PBEsol predicts that YRu2RhSi2 [Cmmm] has a density of states within about 0.2 eV of the Fermi level of 0.661 states/eV per atom. r2SCAN+D4 predicts that ordered Hg0.5Zn0.5Se [R3m] (remark: doubtful: the gap is so narrow that the bands may be crossed or inverted) has a calculated band gap of 0.1 eV. LDA predicts that LuZn3PAs2 [P-6m2] (under uniaxial strain of +0.5% in the [0001] direction) has an energy relative to the unstrained cell of 0.284 meV/atom and a uniaxial stress, positive in tension of 0.858 GPa. PBE gives Ag6AlBi [Pmm2] (+1.5% [010] uniaxial strain, lateral dimensions fixed) a mean distance to the nearest neighbour of 2.890 Å, a shortest distance from Al to its first shell of neighbours of 2.874 Å and a longest distance from Al to its first shell of neighbours of 3.318 Å. LDA predicts that rhombohedral Sb [R-3m] has a volume of 29 Å³/atom. Measurements on it find a volume of 30.21 Å³/atom (299 K, diffraction). r²SCAN predicts that Y2Al3BN6 [P3m1] has a mean electron mass of 0.25 m_e. PBEsol predicts that TaMoCSn [Pmm2] (on the lattice of GeMoCSn) has a density of states within about 0.2 eV of the Fermi level of 0.890 states/eV per atom and a mean Fermi velocity of 2.935 10⁵ m/s. MACE-MPA-0+D3(BJ) (machine-learned potential) gives InScAl2S6 [Cm] a bulk modulus of 61 GPa. r2SCAN+D3(BJ) predicts that wurtzite MgO [P6_3mc] ((10-10)-plane biaxial strain: +2%, cell clamped out of plane) has an energy relative to the unstrained cell of 6.631 meV/atom and a mean in-plane stress, positive in tension of 5.070 GPa. PET-OMat-S (machine-learned potential) predicts that GaIn2AsSb2 [P3m1] (remark: without LO-TO splitting) has a top optical phonon of 199 cm-1. MACE-MPA-0+D3(BJ) (machine-learned potential) gives ordered Ba0.5Sr0.5ZrO3 [P4/mmm] (P = 12 GPa) a volume of 14 Å³/atom. WC gives LiPt [P-6m2] a density of states within about 0.2 eV of the Fermi level of 0.302 states/eV per atom, a mean Fermi velocity of 8.743 10⁵ m/s, a Drude plasma energy (mean over directions) of 6.898 eV, a Drude plasma energy (in the basal plane) of 8.115 eV, a Drude plasma energy (along c) of 3.326 eV and a resistivity times mean free path, ρλ (mean over directions) of 9.693 10⁻¹⁶ Ω m². PBEsol predicts that Lu2YSc3O9 [P3m1] (+3% equibiaxial strain in (0001)) has a volume of 12 Å³/atom. PBE predicts that Pd8PI [P-4] (-1% uniaxial strain along [110]) has a volume of 17 Å³/atom. r²SCAN gives NbMnSi [P-62m] a net moment of 1.0 μB/atom. LDA gives IrNiSi [F-43m] (remark: without LO-TO splitting) a top optical phonon of 270 cm-1. r²SCAN predicts that Ba2Si3Ge [Imm2] (+3% uniaxial strain along [010], other dimensions held) has a density of states within about 0.2 eV of the Fermi level of 0.313 states/eV per atom. rSCAN gives ordered SnSe0.5Te0.5 [Cm] (under uniaxial strain of -0.75% in the [001] direction) an energy relative to the unstrained cell of 0.292 meV/atom and a uniaxial stress, positive in tension of -0.343 GPa. PBEsol gives CaZn2P2 [P-3m1] (+1% equibiaxial strain in (0001)) a hole mass (harmonic mean over directions) of 0.250 m_e, an energy relative to the unstrained cell of 1.858 meV/atom and a mean in-plane stress, positive in tension of 1.739 GPa. optB86b-vdW predicts that Al2Co [P4/mmm] has a volume of 15 Å³/atom. rVV10 predicts that ordered GeS0.25Se0.5Te0.25 [Pm] (+2.25% equibiaxial strain in (001)) has a longest distance from Te to its first shell of neighbours of 2.841 Å and a strain normal to the (001) plane of -1.414 %. LDA predicts that SnO [F-43m] has an energy of formation of -1.0 eV/atom. Measurements on SnO (romarchite, P4/nmm) find a formation enthalpy of -285.8 kJ/mol. r²SCAN predicts that TiPtNi2Si4 [Pm] has a density of states within about 0.2 eV of the Fermi level of 0.301 states/eV per atom. PBE+D3(BJ) gives Al2SeS [R3m] an energy of formation of -0.8 eV/atom.